Task: estimate the PBEsol result for cubic Ru (ruthenium) (Fm3̄m, #225).
Answer: elastic stiffness constant C44 266.2 GPa, Poisson's ratio (Voigt–Reuss–Hill average) 0.255, isotropic aggregate VP 6.962 km s⁻¹, S-wave velocity of the polycrystalline material 3.990 km s⁻¹ and θD from the mean sound velocity 556.1 K
As measured, Ru (A3, P63/mmc) has a Debye temperature of 580 K. As measured, Ru (P63/mmc) has a transverse speed of sound of 3668 m/s (polycrystal, 293 K). As measured, Ru (hcp, P63/mmc) has a Poisson's ratio of 0.25 (298 K, annealed) and a longitudinal speed of sound of 6530 m/s (293 K).

Task: estimate the LDA result for tetragonal ordered GaSb₀.₅As₀.₅ (P4̄m2, #115) (-3% (100) biaxial strain).
Answer: lattice constant c 16.93 Å, mass per unit volume 5.833 g/cm3, mean nearest-neighbour (NN) spacing 2.477 Å, distance from arsenic to the closest atom in its first coordination shell 2.422 Å, longest As–X distance (X = first-shell neighbor) 2.462 Å and strain perpendicular to the (100) plane 2.162 %

Q: What does PET-OMat-S (machine-learned potential) give for chalcopyrite zinc germanium arsenide (I4̄2d, #122)?
A: The bulk modulus B0 is 57 GPa.

Task: estimate the PBEsol result for cubic Cs₂HgBiF₆ (Fm3̄m, #225).
Answer: mean atomic volume 21.9 A^3/atom

Task: estimate the LDA result for orthorhombic Sr₂Pb₂O₃S (Fmm2, #42).
Answer: harmonic average of the effective mass of holes over crystal directions 0.296 mₑ

Task: estimate the MEAM (force field) result for Fe4CoNi3 (I4/mmm).
Answer: mean atomic volume 11.5 A^3/atom

Task: estimate the CHGNet 0.3.0 (machine-learned potential) result for tetragonal AuTa (P4/mmm, #123) (constrained to the AuCu lattice).
Answer: min. optical phonon freq. at Γ (imag. as negative) 165.2 cm⁻¹

Task: estimate the SevenNet-l3i5 (machine-learned potential) result for orthorhombic YAlGa (Cmcm, #63).
Answer: bulk modulus B0 70 GPa

Q: What does rSCAN give for PbSnSSe (R3m) (+2% biaxial strain in the (0001) plane, other dimensions held)?
A: The calculated band-gap energy is 0.00 eV.

Task: estimate the PBE result for CdZnO2 (P3m1) (+4.5% biaxial strain in the (0001) plane) (remark: without LO-TO splitting).
Answer: highest-frequency Γ mode without LO–TO splitting 472 cm⁻¹

Q: What does LDA give for trigonal Al₄Te₂SeS (P31m, #157)?
A: The mean atomic volume is 26.1 A^3/atom.

Q: What does PET-OMat-S (machine-learned potential) give for tetragonal Al₂Rh (P4/mmm, #123) (shear strain of +2.25% between the [100] and [001] directions)?
A: The strain energy per atom is 1.506 meV/atom and the stress in shear is 1.262 GPa.

Q: What does PBEsol give for cubic KCaWNbO₆ (F4̄3m, #216) (at 7.5 GPa)?
A: The electronic DOS in a window of about ±0.2 eV centered on the Fermi energy is 0.224 states/eV per atom.

Task: estimate the r2SCAN result for beta-potassium bismuthide (constrained to the Rb₃Bi lattice).
Answer: mean nearest-neighbour (NN) spacing 3.899 Å and average K-site bond length (8 nearest neighbors) 3.899 Å

Task: estimate the PBEsol result for trigonal Cs₂PtGe₂ (P3̄m1, #164) (remark: doubtful: the gap is so narrow that the bands may be inverted).
Answer: electron band mass 0.18 mₑ

Q: What does PBE give for tetragonal TlReS₄ (I4₁/amd, #141) (at 3 GPa)?
A: The harmonic average of the effective mass of holes over crystal directions is 0.546 mₑ.

Task: estimate the EAM (force field) result for tetragonal CoFe₃ (P4/mmm, #123).
Answer: mean atomic volume 11.5 A^3/atom

Task: estimate the r2SCAN result for rhombohedral Mo₃Cr₃Ga₂ (R32, #155).
Answer: electronic DOS in a window of about ±0.2 eV centered on the Fermi energy 0.608 states/eV per atom

Task: estimate the PBEsol+D3(BJ) result for trigonal ordered GaTe₀.₅Se₀.₅ (P3̄m1, #164) (+3.6% biaxial strain in (0001), no Poisson relaxation).
Answer: strain energy per atom 21.18 meV/atom and average of the two in-plane principal stresses (tension taken as positive) 3.285 GPa

Q: What does PET-OMat-S (machine-learned potential) give for monoclinic PtPdGe₂ (P2₁/m, #11) (under uniaxial strain of -3% in the [010] direction)?
A: The mean atomic volume is 16.6 A^3/atom.

Q: What does PBEsol give for L10 PtMn (remark: not the ground state)?
A: The magnetic moment per atom is 2.13 Bohr magnetons per atom.

Task: estimate the PBE+D4 result for tetragonal CaF₂ (calcium fluoride) (P4₂/mnm, #136).
Answer: energy relative to the fluorite phase 67.73 meV/atom

Task: estimate the PBEsol result for rhombohedral ScZnInO₄ (R3m, #160) (+1.5% biaxial strain in (0001), no Poisson relaxation).
Answer: mean nearest-neighbour (NN) spacing 2.049 Å, distance from indium to the closest atom in its first coordination shell 2.229 Å and longest In–X distance (X = first-shell neighbor) 2.257 Å

Task: estimate the SevenNet-0 (machine-learned potential) result for tetragonal ordered W₀.₅Mo₀.₅O₃ (P4cc, #103) (+1.5% strain along the [001] axis, no transverse cell relaxation).
Answer: strain energy per atom 1.417 meV/atom and applied uniaxial stress (σ > 0 for tension) 1.971 GPa

Q: What does EAM (force field) give for tetragonal Al₂Cu (I4/mmm, #139) (under uniaxial strain of -1% in the [100] direction)?
A: The mean atomic volume is 13.4 A^3/atom.
Measurements on unstrained Al2Cu (I4/mcm) find a volume of 14.96 Å³/atom (diffraction).

Task: estimate the GFN1-xTB (tight binding) result for monoclinic ordered Ge₀.₃₁₂₅Si₀.₆₈₇₅ (Pm, #6) (-1% (010) biaxial strain) (remark: doubtful: the gap is so narrow that the bands may be crossed or inverted).
Answer: calculated band-gap energy 0.11 eV

Q: What does SevenNet-0 (machine-learned potential) give for Ru3Co2Ga5 (R-3m)?
A: The VRH shear modulus G is 56.98 GPa, the VRH Young's modulus is 154.8 GPa, the elastic stiffness constant C11 is 263.8 GPa, the elastic stiffness constant C12 is 146.5 GPa, the elastic stiffness constant C13 is 137.6 GPa and the elastic stiffness constant C33 is 273.2 GPa.

Q: What does rev-vdW-DF2 give for 2H-WS2 (P63/mmc)?
A: The mass per unit volume is 7.633 g/cm3, the mean nearest-neighbour (NN) spacing is 2.416 Å, the unit cell dimension a is 3.170 Å, the lattice constant c is 12.40 Å and the average S-site bond length (3 nearest neighbors) is 2.416 Å.
Experiment gives WS2 (P63/mmc) a density of 7.5 g/cm³ (C7) and a = 3.154 Å (2H).

Q: What does PBE give for rhombohedral LuGaAl₂O₆ (R3, #146) (-1.2% (101̄0) biaxial strain)?
A: The calculated band-gap energy is 3.93 eV.

Q: What does r2SCAN give for ErTlSeTe (R3m)?
A: The magnetic moment per atom is 0.74 Bohr magnetons per atom.

Task: estimate the PBE+D3(BJ) result for β-tin-type InSb (I-4m2).
Answer: mean atomic volume 27.0 A^3/atom
Measurements on InSb (F-43m) find a volume of 34.12 Å³/atom (diffraction).

Task: estimate the PBEsol result for monoclinic Sn₃S₂Se (P2/m, #10) (constrained to the Pb₃S₂Se lattice).
Answer: mean nearest-neighbour (NN) spacing 2.964 Å and average Sn-site bond length (6 nearest neighbors) 2.981 Å